First-principles data

hybrid DFT (HSE06) gives HfSiC2 (R3m, rhombohedral) ((0001) biaxial strain ε∥ = +2.25%, ordered-cell indexing) a calculated widest band gap in the vicinity of the Fermi level of 2.134 eV and a calculated E_gap (HOMO-LUMO) of 2.134 eV. DFT (LDA) gives an isolated sheet of orthorhombic GeS (2-layer stack) an E_vac − E_CBM of 3.8 eV. Measurements on GeS (Pnma) find an electron affinity of 4.11 eV (photoemission ionisation energy minus band gap). DFT (PBEsol) predicts that delta′-NbN (P63/mmc) has an a-axis lattice constant of 2.957 Å and a unit-cell parameter c of 5.506 Å. When it is measured, a = 2.968, c = 5.535 Å (δ (NbN II), hexagonal, X-ray powder diffraction). DFT (PBE) predicts that the neutral V_Nb defect in C15 NbCo2 (Fd-3m, cubic) (periodic cell with 24 atoms) has an electronic DOS in a window of about ±0.4 eV centered on the Fermi energy of 1.502 states/eV per atom, a spin polarization near the Fermi level of -8.39 % and a maximum site-projected spin moment of 0.405 Bohr magnetons. HSEsol gives the (11-20) surface of Ga2AlSbAs2 (P3m1, trigonal) (8.3 Å slab) an E_vac − E_CBM of 4.0 eV. DFT (PBEsol) gives ZrGe2O6 (C222, orthorhombic) a formation energy of -2.2 eV/atom. DFT (r2SCAN) predicts that an isolated sheet of ordered W0.5Mo0.5O2 (Cm, monoclinic) (layer number N = 1) has a calculated E_gap of 1.2 eV. DFT (PBEsol) gives PdNiBi2 (P-3m1) (remark: doubtful: it includes the strain energy of another functional's geometry) a formation energy of -0.2 eV/atom. DFT (PBE) predicts that SnSi (Pmma) has an a-axis lattice constant of 4.216 Å, a length of lattice vector b of 4.294 Å, a unit-cell parameter c of 6.107 Å, a volumetric mass density of 4.410 g/cm^3, a mean nearest-neighbor separation of 2.540 Å and a minimum pair distance r_min (H atoms omitted) of 2.459 Å. DFT (PBEsol) predicts that In substituting for Ti in Sr2HfTiO6 (I4/m) (1 in 4) has an a-axis lattice constant of 5.671 Å, a unit-cell parameter c of 8.023 Å, a mean distance between the dopant and its 6 nearest neighbours of 2.103 Å and a per-atom volume change ΔV/V0 of 2.244 %. PBE+D3(BJ) predicts that the (001) surface of β-SbO2 (C2/c, monoclinic) (9.1 Å slab) (remark: doubtful: it includes the strain energy of another functional's geometry) has a specific surface energy of 1.4 J m-2. MACE-MPA-0 (machine-learned potential) predicts that YScTa2O8 (P2, monoclinic) has a V/N of 13 Å^3/atom. WC gives the (010) surface of SnS (Pnma, orthorhombic) (6.0 Å slab) (remark: doubtful: it includes the strain energy of another functional's geometry) a specific surface energy of 0.6 J m-2. DFT (PBE) predicts that Cd substituting for Bi (3-fold site) in Bi2InGaO6 (R3) (1 in 6) (remark: doubtful) has a unit-cell parameter c of 14.93 Å. LAK predicts that stishovite (SiO2) (P42/mnm, tetragonal) (remark: doubtful: it includes the strain energy of another functional's geometry) has a formation energy of -2.8 eV/atom. Experimentally, SiO2 (P42/mnm) has a formation enthalpy of -874.4 kJ/mol (stishovite, 298 K). DFT (PBE) gives CoCuSi4 (R-3m) a K0 of 135 GPa. DFT (PBEsol) predicts that the Pt_Ru defect in TaRu2Al (P4/mmm, tetragonal) (1-in-16 replacement) has an a-axis lattice constant of 3.082 Å, a unit-cell parameter c of 6.066 Å, a mean distance between the dopant and its 14 nearest neighbours of 2.853 Å and a per-atom volume change ΔV/V0 of 0.343 %. vdW-DF-C09 gives the (111) surface of Rh (Fm-3m) (4.4 Å film) a vacuum work function of 5.2 eV. When it is measured, the work function is 5.46 eV (single crystal, (111) face, recommended value from a review of measurements). DFT (r2SCAN) gives the (0001) surface of Re2Cr (P-3m1) (19.7 Å film) (remark: doubtful) an electronic DOS in a window of about ±0.2 eV centered on the Fermi energy of 1.000 states/eV per atom. WC gives the (100) surface of LiSiNO (Pca21, orthorhombic) (5.2 Å slab) (remark: doubtful: it includes the strain energy of another functional's geometry) a specific surface energy of 1.6 J m-2. TPSS predicts that the neutral V_Bi defect (site 2 of 3) in a sheet of Bi3SbSe6 (periodic cell with 20 atoms) (remark: doubtful) has a net spin magnetisation per cell of 0.932 Bohr magnetons. HSE06+D3(BJ) predicts that the neutral Al_Sb defect in AlSb (periodic cell with 32 atoms) has a maximum site-projected spin moment of 0.119 Bohr magnetons. DFT (PBE) gives the neutral Co_Si defect (next to 3 Co, 1 Ni and 6 Si) in CoNiSi4 (C2/m, monoclinic) (periodic cell with 36 atoms) an average nearest-neighbor outward relaxation at the defect site of -0.011 Å and a largest displacement of a host atom of 0.070 Å. SevenNet-l3i5 (machine-learned potential) predicts that ordered Hf0.5Ti0.5Si (Pmc21, orthorhombic) has a V/N of 16 Å^3/atom. PET-MAD-S 1.6 (machine-learned potential) predicts that Pb substituting for Cu in CaCuP (P63/mmc) (1 in 8) has a ΔE_sub of 2.5 eV. optB86b-vdW predicts that the B_Ge defect (site 1 of 3) in SnGe3Si2N8 (Pm, monoclinic) (1-in-6 replacement) (remark: doubtful) has a net spin magnetisation per cell of 0.345 Bohr magnetons and a maximum site-projected spin moment of 0.107 Bohr magnetons. WC gives the (100) surface of HfO2 (P42/nmc, tetragonal) (14.4 Å slab) an E_vac − E_CBM of 2.0 eV. Experimentally, HfO2 (phase not stated) has an electron affinity of 2.7 eV. DFT (PBE) gives the (110) surface of Ta2CuAl (Pmmm) (4.6 Å film) a mean nearest-neighbor separation of 2.688 Å, a film thickness (nucleus to nucleus) of 3.282 Å and a shortest nearest-neighbor distance of 2.647 Å. HSE06@PBE predicts that the (110) surface of ZnTe (17.5 Å slab) has a calculated minimum vertical band gap of 2.348 eV. In the lab, bulk ZnTe (F-43m) shows a band gap of 2.26 eV. DFT (PBEsol) gives rhombohedral KNbO3 (R3m) (remark: doubtful: it includes the strain energy of another functional's geometry) a formation energy of -2.5 eV/atom. Experiment gives KNbO3 (orthorhombic perovskite, Amm2) a formation enthalpy of -1336 kJ/mol (powder, 298 K, oxide melt solution calorimetry with thermochemical cycle). DFT (PBEsol) gives the Ge_As defect in CuAu-I-type GaSb0.5As0.5 (1-in-8 replacement) a calculated E_gap (HOMO-LUMO) of 0.000 eV. PBEsol+D3 gives a neutral Ga vacancy (next to 1 Ga and 3 Se) in InGa3Se3S (P3m1) (32-atom cell) a calculated widest band gap in the vicinity of the Fermi level of 0.651 eV and a calculated E_gap (HOMO-LUMO) of 0.000 eV.